DFT results

When VTaSe<sub>5</sub> [I4mm] (P = 4 GPa) is calculated with PBE, the mean density of states in a window of roughly ±0.2 eV centred on E<sub>F</sub> is 0.631 states/eV per atom.

We ran PBE on Bi<sub>2</sub>AlTlHf [P-4m2] and found that its mean density of states in a window of roughly ±0.2 eV centred on E<sub>F</sub> is 0.731 states/eV per atom.

We ran PBE+D3(BJ) on gallium phosphide [P-6m2] and found that its mean density of states in a window of roughly ±0.2 eV centred on E<sub>F</sub> is 0.412 states/eV per atom, its average v<sub>F</sub> is 10.47 10⁵ m/s and its ΔE relative to the ZB phase is 449.3 meV/atom.

When rutile chromium dioxide is calculated with PBEsol, the mean density of states in a window of roughly ±0.2 eV centred on E<sub>F</sub> is 0.258 states/eV per atom, the spin polarization ratio near the Fermi energy is 99.99 % and the max. atomic spin moment m<sub>s</sub> is 1.994 μ_B.

When Cd<sub>2</sub>Rh [P4/mmm] ((001) biaxial strain, ε<sub>∥</sub> = +1.6%, ε<sub>⊥</sub> = 0) is calculated with PBEsol, the mean density of states in a window of roughly ±0.2 eV centred on E<sub>F</sub> is 0.386 states/eV per atom, the average v<sub>F</sub> is 7.026 10⁵ m/s, the energy relative to the unstrained structure is 5.728 meV/atom and the average of the two in-plane principal stresses (tension taken as positive) is 3.189 GPa.

We ran PBE on a sheet of Pt3Te2 (-1% biaxial strain in its plane) (remark: doubtful) and found that its mean density of states in a window of roughly ±0.2 eV centred on E<sub>F</sub> is 0.340 states/eV per atom.

We ran MS2 on monoclinic Cr3Se4 [C2/m] and found that its mean density of states in a window of roughly ±0.2 eV centred on E<sub>F</sub> is 0.262 states/eV per atom, its spin polarization ratio near the Fermi energy is 71.03 % and its max. atomic spin moment m<sub>s</sub> is 3.475 μ_B. In experiments on it, the ordered moment is 4 μB (for Cr, 4.2 K, Cr I site).

We ran PBEsol on Ni6InAs [P4/mmm] (+2.4% biaxial strain in the (100) plane, other dimensions held) (remark: doubtful) and found that its mean density of states in a window of roughly ±0.2 eV centred on E<sub>F</sub> is 0.631 states/eV per atom.

We ran PBE on In<sub>3</sub>Te<sub>2</sub>S [P-3m1] ((0001) plane strained biaxially by -0.75%) and found that its mean density of states in a window of roughly ±0.2 eV centred on E<sub>F</sub> is 0.436 states/eV per atom, its energy relative to the unstrained structure is 0.511 meV/atom and its average of the two in-plane principal stresses (tension taken as positive) is -0.452 GPa.

We ran r2SCAN on ZrIr4Hg [F-43m] and found that its mean density of states in a window of roughly ±0.2 eV centred on E<sub>F</sub> is 0.838 states/eV per atom.

We ran PBE on MoGeSi [I4mm] (+1.5% uniaxial deformation along [001]) and found that its mean density of states in a window of roughly ±0.2 eV centred on E<sub>F</sub> is 0.151 states/eV per atom, its average v<sub>F</sub> is 4.386 10⁵ m/s, its energy relative to the unstrained structure is 3.409 meV/atom and its σ (uniaxial, tension positive) is 4.640 GPa.

When Al<sub>4</sub>NiRu [I4/mmm] ((001) biaxial strain, ε<sub>∥</sub> = -1.5%, ε<sub>⊥</sub> = 0) is calculated with PBE, the mean density of states in a window of roughly ±0.2 eV centred on E<sub>F</sub> is 0.440 states/eV per atom.

We ran PBE on Ti<sub>4</sub>AlC<sub>2</sub>Bi [P-6m2] (using the Ti<sub>4</sub>AlC<sub>2</sub>Sb cell parameters) and found that its mean density of states in a window of roughly ±0.2 eV centred on E<sub>F</sub> is 0.419 states/eV per atom.

We ran r2SCAN on CdIn2GeO6 [P-6m2] (at 5 GPa) and found that its mean density of states in a window of roughly ±0.2 eV centred on E<sub>F</sub> is 0.073 states/eV per atom.

When a two-dimensional structure of Pd<sub>5</sub>CoBr<sub>2</sub> is calculated with PBEsol, the mean density of states in a window of roughly ±0.2 eV centred on E<sub>F</sub> is 1.217 states/eV per atom, the spin polarization ratio near the Fermi energy is -51.99 % and the max. atomic spin moment m<sub>s</sub> is 2.296 μ_B.

When PbSiCSn [P3m1] is calculated with PBEsol, the mean density of states in a window of roughly ±0.2 eV centred on E<sub>F</sub> is 0.305 states/eV per atom and the average v<sub>F</sub> is 7.876 10⁵ m/s.

When CuZnO<sub>2</sub> [P4mm] is calculated with rev-vdW-DF2, the mean density of states in a window of roughly ±0.2 eV centred on E<sub>F</sub> is 0.232 states/eV per atom and the average v<sub>F</sub> is 5.210 10⁵ m/s.

We ran PBE+rVV10L on NiGe [Pm-3m] and found that its mean density of states in a window of roughly ±0.2 eV centred on E<sub>F</sub> is 0.527 states/eV per atom and its average v<sub>F</sub> is 6.350 10⁵ m/s.

When ordered Ta<sub>1.5</sub>Nb<sub>1.5</sub>Si<sub>2</sub> [Amm2] is calculated with r2SCAN, the mean density of states in a window of roughly ±0.2 eV centred on E<sub>F</sub> is 0.618 states/eV per atom.

We ran r2SCAN on ordered Hg<sub>0.5</sub>Zn<sub>0.5</sub>Te [R-3m] and found that its mean density of states in a window of roughly ±0.2 eV centred on E<sub>F</sub> is 0.561 states/eV per atom and its average v<sub>F</sub> is 5.992 10⁵ m/s.

When TaNb2C3 [I4/mmm] (on the lattice of TaNb2N3) is calculated with PBEsol, the mean density of states in a window of roughly ±0.2 eV centred on E<sub>F</sub> is 0.289 states/eV per atom.

We ran PBEsol on Co6PtNi [P-6m2] and found that its mean density of states in a window of roughly ±0.2 eV centred on E<sub>F</sub> is 0.696 states/eV per atom, its spin polarization ratio near the Fermi energy is -53.16 % and its max. atomic spin moment m<sub>s</sub> is 1.686 μ_B.

When bcc cobalt is calculated with PBEsol, the mean density of states in a window of roughly ±0.2 eV centred on E<sub>F</sub> is 1.526 states/eV per atom, the average v<sub>F</sub> is 3.140 10⁵ m/s, the spin polarization ratio near the Fermi energy is -80.19 % and the max. atomic spin moment m<sub>s</sub> is 1.790 μ_B. Experimentally, Co (Im-3m) has an ordered moment of 1.7 μB (film, for Co).

When RhRu<sub>2</sub> [C2/c] (+2.4% strain along [001], no Poisson relaxation) is calculated with r2SCAN, the mean density of states in a window of roughly ±0.2 eV centred on E<sub>F</sub> is 0.887 states/eV per atom, the energy relative to the unstrained structure is 12.06 meV/atom and the σ (uniaxial, tension positive) is 11.90 GPa.

When AlNiCoMn [P4mm] (under +0.75% shear between [110] and [001]) is calculated with RPBE, the mean density of states in a window of roughly ±0.2 eV centred on E<sub>F</sub> is 0.458 states/eV per atom, the spin polarization ratio near the Fermi energy is 28.34 % and the max. atomic spin moment m<sub>s</sub> is 3.094 μ_B.

When AlWHfC [P-6m2] is calculated with PBEsol, the mean density of states in a window of roughly ±0.2 eV centred on E<sub>F</sub> is 0.531 states/eV per atom.

When Ni<sub>2</sub>CoSi<sub>6</sub> [P-3m1] ((0001) plane strained biaxially by +1.5%) is calculated with TPSS, the mean density of states in a window of roughly ±0.2 eV centred on E<sub>F</sub> is 0.209 states/eV per atom.

When Zr<sub>2</sub>CN [R-3m] ((0001) plane strained biaxially by +3%) is calculated with PBEsol, the mean density of states in a window of roughly ±0.2 eV centred on E<sub>F</sub> is 0.260 states/eV per atom, the average v<sub>F</sub> is 7.868 10⁵ m/s, the energy relative to the unstrained structure is 33.78 meV/atom and the average of the two in-plane principal stresses (tension taken as positive) is 14.20 GPa.

We ran r2SCAN on Ni<sub>2</sub>Pd<sub>5</sub>Co<sub>3</sub> [P3m1] (P = 7.5 GPa) and found that its mean density of states in a window of roughly ±0.2 eV centred on E<sub>F</sub> is 1.090 states/eV per atom, its spin polarization ratio near the Fermi energy is -69.01 % and its max. atomic spin moment m<sub>s</sub> is 2.191 μ_B.

When WPbS<sub>3</sub>Se [P3m1] is calculated with LDA, the mean density of states in a window of roughly ±0.2 eV centred on E<sub>F</sub> is 0.683 states/eV per atom.

When WN [P63/mmc] is calculated with LDA (VWN), the mean density of states in a window of roughly ±0.2 eV centred on E<sub>F</sub> is 0.403 states/eV per atom and the average v<sub>F</sub> is 8.007 10⁵ m/s.

We ran PBE on Ba2HfMnO6 [P4/mmm] (remark: not the ground state; doubtful) and found that its mean density of states in a window of roughly ±0.2 eV centred on E<sub>F</sub> is 0.236 states/eV per atom and its spin polarization ratio near the Fermi energy is 71.49 %.